DFT results

With HSE06+D3(BJ), we obtain for SnSiO4 (space group F-43m) (on the lattice of TiSiO4) a computed smallest direct gap of 5.631 eV.
Calculations on In₂GaP₂Sb (space group P3m1, No. 156) with PET-MAD-S 1.6+D3(BJ) (machine-learned potential) yield a shear modulus (Hill average) of 28.99 GPa, a Young's modulus (Hill average) of 75.08 GPa, an elastic constant C11 of 103.0 GPa, an elastic constant C12 of 41.10 GPa, an elastic constant C13 of 34.78 GPa and an elastic constant C33 of 122.2 GPa.
Calculations on Ni₂Pt₂GeSi₃ (space group Pm, No. 6) with PBE yield a volume of 14.2 Å³ per atom.
With r²SCAN, we obtain for GeSiO₄ (space group I-4, No. 82) a volume of 15.3 Å³ per atom.
With PBEsol, we obtain for cubic Li₃Bi (space group Fm-3m, No. 225) a volume of 18.3 Å³ per atom.
With PBE, we obtain for Ga4AlN5 (space group I-4m2) a hole mass (harmonic mean over directions) of 0.415 m_e.
Calculations on Y₂ScGaN₄ (yttrium scandium gallium nitride) (space group P2/m, No. 10) with PBEsol yield a bulk modulus of 178 GPa.
With r²SCAN+rVV10, we obtain for Pd2Si (space group Pnnm) (at 10 GPa) a computed band gap of 0.00 eV. Measurements on Pd2Si (P-62m) at ambient pressure find a band gap of 0 eV (a metal, no gap).
Calculations on AuAsPF (space group P3m1, No. 156) with PBE+D3(BJ) yield a volume of 20.7 Å³ per atom.
With MS2, we obtain for Ga₆SbAs₅ (space group P3m1, No. 156) a volume of 23.9 Å³ per atom.
Calculations on Ag₂AlGaSe₄ (silver aluminum gallium selenide) (space group I-4, No. 82) with LDA yield a hole mass (harmonic mean over directions) of 0.193 m_e, a shear modulus (Hill average) of 20.33 GPa, a Young's modulus (Hill average) of 55.39 GPa, an elastic constant C11 of 87.17 GPa and an elastic constant C12 of 59.86 GPa.
Calculations on VSnS₄ (vanadium tin sulfide) (space group P2/m, No. 10) with HSEsol yield a net magnetic moment of 0.17 μB per atom.
With r²SCAN, we obtain for MgZn2Se3 (space group Pmm2) a hole mass (harmonic mean over directions) of 0.368 m_e.
With PBEsol, we obtain for MgZnO₂ (magnesium zinc oxide) (space group Pmc2₁, No. 26) (-2% strain applied along the [100] axis) (remark: without LO-TO splitting) a highest zone-center phonon frequency of 551 cm⁻¹.
With PBEsol, we obtain for RuPtIr₄Si₆ (ruthenium platinum iridium silicide) (space group I-42m, No. 121) a formation energy of -0.35 eV per atom.
With HSE06@PBE, we obtain for β-Si3N4 (space group P63/m) a computed smallest direct gap of 6.038 eV. Experiment gives Si3N4 (Fd-3m) a band gap of 4.85 eV (powder, soft X-ray emission and absorption).